ordered Sn0.4375Ge0.1875Si0.375 (space group Pm, monoclinic) ((010)-plane biaxial strain: +3%) was studied in DFT-PBEsol, where its near-Fermi-level density of states (DOS, window half-width ≈ 0.4 eV) equals 0.209 states/eV per atom, its total energy per atom referenced to zero strain equals 15.73 meV per atom and its mean biaxial stress (tension positive) equals 3.187 GPa.
Within r2SCAN+rVV10, ordered W0.5Mo0.5Se0.25Te1.75 (space group Pm, monoclinic) (shear strain of +4.5% between the [010] and [001] directions) is found to have a near-Fermi-level density of states (DOS, window half-width ≈ 0.4 eV) of 0.250 states/eV per atom, a total energy per atom referenced to zero strain of 3.236 meV per atom and a shear component of the stress tensor of 0.845 GPa.
Within DFT-PBE, TiVO4 (space group P21/c, monoclinic) is found to have a near-Fermi-level density of states (DOS, window half-width ≈ 0.4 eV) of 0.424 states/eV per atom, a near-E_F spin polarization of 90.00 %, a maximum local spin moment of 0.750 Bohr magnetons and an energy difference ΔE with respect to the Pmn21 ordered configuration of 8.474 meV per atom.
Ti3AlC2 (space group P63/mmc) (+1.5% uniaxial strain along [0001]) was studied in DFT-PBEsol, where its near-Fermi-level density of states (DOS, window half-width ≈ 0.4 eV) equals 0.330 states/eV per atom, its total energy per atom referenced to zero strain equals 2.378 meV per atom and its uniaxial normal stress (compression negative) equals 4.195 GPa.
Within DFT-PBE, ZrTa3Si2 (space group Pmc21, orthorhombic) ((001)-plane biaxial strain: -1.5%) is found to have a near-Fermi-level density of states (DOS, window half-width ≈ 0.4 eV) of 0.580 states/eV per atom, a total energy per atom referenced to zero strain of 8.446 meV per atom and a mean biaxial stress (tension positive) of -5.301 GPa.
Within DFT (LDA), high-temperature trivanadium pentoxide (space group C2/c, monoclinic) ((001)-plane biaxial strain: -2%) is found to have a near-Fermi-level density of states (DOS, window half-width ≈ 0.4 eV) of 0.715 states/eV per atom, a near-E_F spin polarization of 56.94 % and a maximum local spin moment of 1.392 Bohr magnetons. In experiments on unstrained V3O5 (P2/c), the ordered moment is 1.05 μB (for V, 1.5 K, neutron powder diffraction).
Within LAK, CeNiSn (space group Pnma, orthorhombic) (relaxed from Pna2_1) is found to have a near-Fermi-level density of states (DOS, window half-width ≈ 0.4 eV) of 1.597 states/eV per atom.
Ti3C2Ge (space group P63/mmc, hexagonal) ((0001)-plane biaxial strain: -0.75%) was studied in DFT-PBEsol, where its near-Fermi-level density of states (DOS, window half-width ≈ 0.4 eV) equals 0.305 states/eV per atom, its total energy per atom referenced to zero strain equals 1.846 meV per atom and its mean biaxial stress (tension positive) equals -3.248 GPa.
NbW2MoS8 (space group Pmm2, orthorhombic) was studied in LAK, where its near-Fermi-level density of states (DOS, window half-width ≈ 0.4 eV) equals 0.210 states/eV per atom.
Within DFT-PBEsol, HfTa3O8 (space group Pmmm, orthorhombic) (keeping the HfV3O8 lattice) is found to have a near-Fermi-level density of states (DOS, window half-width ≈ 0.4 eV) of 0.400 states/eV per atom.
Ru3AuAlB7 (space group Pm, monoclinic) (+2% (001) biaxial strain, out-of-plane dimension fixed) was studied in WC, where its near-Fermi-level density of states (DOS, window half-width ≈ 0.4 eV) equals 0.297 states/eV per atom.
Within DFT-PBEsol, Al4HfZrC5 (space group R3m) (-1.5% biaxial strain in the (0001) plane) is found to have a near-Fermi-level density of states (DOS, window half-width ≈ 0.4 eV) of 0.168 states/eV per atom, a total energy per atom referenced to zero strain of 8.217 meV per atom and a mean biaxial stress (tension positive) of -7.612 GPa.